Calculated properties

Pb3NBi (Pm-3m) / LAK / volume: 28.6 Å³ per atom
Na2Te (Fm-3m), -0.8% uniaxial strain along [110] / GGA-PBEsol / volume: 31.5 Å³ per atom [experiment: unstrained Na2Te (Fm-3m): volume = 32.42 Å³/atom (diffraction)]
β′-MgAg / vdW-DF-C09 / volume: 17.8 Å³ per atom [experiment: volume = 17.64 Å³/atom (diffraction)]
hexagonal vanadium diboride / LDA / volume: 7.5 Å³ per atom [experiment: volume = 7.82 Å³/atom (diffraction)]